HSE06@PBE run on ZrSiC2 (P3m1, #156) (remark: doubtful: the step to a band edge, which was taken from another method's bands, may not hold here) finished: computed minimum direct band gap = 0.920 eV
PBE0@PBE run on ordered In0.5Al0.5N (P3m1, #156) finished: computed minimum direct band gap = 2.265 eV; vs experiment: In0.5Al0.5N (alloy, wurtzite, P63mc): optical gap 2.56 eV (film, sputtered on sapphire, degenerate n-type 10^20-10^21 cm-3, Burstein-Moss shifted)
HSE06@PBE run on ordered BaHf0.5Zr0.5O3 (Fm-3m, #225) finished: computed minimum direct band gap = 5.200 eV
HSE06 run on HfSnSe4 (P-3m1), at 1.5 GPa finished: computed minimum direct band gap = 1.599 eV
PBE run on Al4Sb3P (P-43m) finished: computed minimum direct band gap = 0.975 eV
PBE+D3(BJ) run on B4N3P (Imm2, #44) finished: computed minimum direct band gap = 1.239 eV
B3LYP run on ordered Sc0.5Al0.5N (P-6m2, #187), +4.5% shear strain between [1-100] and [0001] finished: computed minimum direct band gap = 3.583 eV
LDA run on h-boron nitride finished: computed minimum direct band gap = 3.381 eV; vs experiment: BN (hexagonal (h-BN), P63/mmc): smallest direct gap 6.45 eV (film, doped, 300 K, photocurrent excitation spectroscopy)
LDA run on ordered GaSe0.5S0.5 (P63mc, #186) finished: computed minimum direct band gap = 1.151 eV
HSE06@PBE run on ordered Si0.5Ge0.5C7 (Imm2, #44) finished: computed minimum direct band gap = 2.537 eV
PBE run on ordered Mg0.5Cd0.5SnO2 (P4mm, #99) finished: computed minimum direct band gap = 1.302 eV
PBEsol run on pyrochlore Lu2Ti2O7 (Fd-3m) finished: computed minimum direct band gap = 2.605 eV
PBE0 run on HfSSe (R3m, #160), +2% uniaxial strain along [1-100] finished: computed minimum direct band gap = 1.716 eV
GW (G₀W₀@PBE) run on ordered Sn0.5Ge0.5Se0.5Te0.5 (Pmc21, #26), +2% biaxial strain in the (100) plane finished: computed minimum direct band gap = 1.032 eV
HSE06@PBE run on indium oxybromide (InOBr) (Pmmn, #59), +4.5% uniaxial strain along [010], other dimensions held finished: computed minimum direct band gap = 3.034 eV
PBE run on SrSeS (Cc), on the lattice of BaSeS finished: computed minimum direct band gap = 1.077 eV
GW (G₀W₀@PBE) run on ordered NaTa0.5Nb0.5O3 (P4/mmm, #123) finished: computed minimum direct band gap = 3.119 eV
HSE06@PBE run on Rb4GeS4 (P-43m, #215) finished: computed minimum direct band gap = 3.362 eV
PBEsol run on Tl2Ag2SnS4 (Ibam) finished: computed minimum direct band gap = 1.282 eV
rev-vdW-DF2 run on GaB5N6 (P-62m, #189), -0.8% biaxial strain in the (11-20) plane finished: computed minimum direct band gap = 3.831 eV
HSEsol run on cubic perovskite barium titanate finished: computed minimum direct band gap = 3.176 eV; vs experiment: band gap 3.41 eV (thermal gap from high-temperature equilibrium conductivity (above 600 C), conductivity minimum vs PO2)
HSE06@PBE run on antifluorite rubidium sulfide, -3% biaxial strain in the (001) plane finished: computed minimum direct band gap = 3.377 eV
HSE06@PBE run on ordered W0.5Mo0.5S0.25Se1.75 (Pm, #6) finished: computed minimum direct band gap = 1.696 eV
GW (G₀W₀@PBEsol) run on Ba2HfO4 (I4/mmm, #139), -3% uniaxial strain along [001] (remark: doubtful: the step to a band edge, which was taken from another method's bands, may not hold here) finished: computed minimum direct band gap = 5.211 eV